Calculated properties

| formula | symmetry | case | theory | remark | average volume per atom [Å³/atom] | experimental value |
|---|---|---|---|---|---|---|
| Sr2AlTaO6 | P4/mmm | P4/mmm order with 67% unlike pairs | DFT-PBEsol | - | 11.9 | - |
| Co₄TiZrSc₂ | P4/mmm, #123 | - | r2SCAN+rVV10 | doubtful | 15.0 | - |
| Mo₃WS₇Te | Pm, #6 | - | r2SCAN+rVV10 | - | 19.1 | - |
| Al₂Pd | Fm3̄m, #225 | external pressure of 8 GPa | MEAM (force field) | - | 14.7 | - |
| C5H8N4O4 | Cc | at 2 GPa | r2SCAN+D3(BJ) | - | 8.3 | C5H8N4O4 (Cc) at ambient pressure: volume 9.56 Å³/atom (293 K, diffraction) |
| MgGeO₃ (magnesium metagermanate) | R3, #146 | R3 configuration, 62% heteroatomic pairs | DFT-PBEsol | - | 9.8 | MgGeO3 (C2/c): volume 10.88 Å³/atom (293 K, diffraction) |
| Ba4RhP | C2/m | +1.6% biaxial strain in the (001) plane | MACE-MPA-0 (machine-learned potential) | - | 49.1 | - |
| Ni₃PdCo | Imm2, #44 | +2.4% uniaxial deformation along [001] | DFT-PBEsol | - | 11.4 | - |
| Sn₂TiIn₃N₂ | P3m1, #156 | - | r2SCAN+SOC | - | 19.7 | - |
| Co₈TiY₃ | R3m, #160 | external pressure of 5 GPa | PET-OMat-S (machine-learned potential) | - | 13.8 | - |
| Sn₂InNi₄Sb | Pmm2, #25 | - | DFT-HSE06 | - | 16.1 | - |
| Al₅P₂As₂Sb | C2, #5 | - | DFT-PBEsol | - | 23.0 | - |
| Ga₅InTe₃Se₃ | Cm, #8 | - | PET-OMat-S+D3(BJ) (machine-learned potential) | - | 27.9 | - |
| orthorhombic barium vanadium trisulfide | - | - | DFT-PBEsol | - | 20.8 | volume 21.73 Å³/atom (diffraction) |
| Al₄Ag₅ | Immm, #71 | - | DFT-r2SCAN | - | 16.4 | - |
| C₁₄H₁₂Cl₆Si₂ | P1̄, #2 | - | r2SCAN+D3(BJ) | doubtful: the cell isn't fully relaxed | 13.1 | volume 13.78 Å³/atom (293 K, diffraction) |
| Mn₂BaNP | Cmcm, #63 | external pressure of 10 GPa | DFT-r2SCAN | not the ground state; doubtful | 15.1 | - |
| WAs₂ (tungsten diarsenide) | Cmc2₁, #36 | -0.5% uniaxial deformation along [001] | DFT-r2SCAN | - | 17.1 | - |
| UAsTe | P4/nmm, #129 | (001) in-plane biaxial strain of +4.5% | DFT-PBEsol | - | 24.8 | unstrained UAsTe (P4/nmm): volume 25.36 Å³/atom (diffraction) |
| perfluoronaphthalene (C₁₀F₈) | - | external pressure of 1 GPa | HSE06+D3(BJ) | - | 11.7 | C10F8 (P21/c) at ambient pressure: volume 11.76 Å³/atom (100 K, diffraction) |
| AgTiHf | I4mm, #107 | - | DFT-PBEsol | - | 18.2 | - |
| BiInAgCo | Pmn2₁, #31 | -0.75% uniaxial deformation along [100] | DFT (LDA) | - | 19.4 | - |
| GaIn₄Sb₂As₃ | Cm, #8 | (100) in-plane biaxial strain of -0.5% | MACE-MPA-0 (machine-learned potential) | - | 30.8 | - |
| MnTiAs | P6̄2m, #189 | magnetic moments in a 120° arrangement | AM05 | - | 13.4 | - |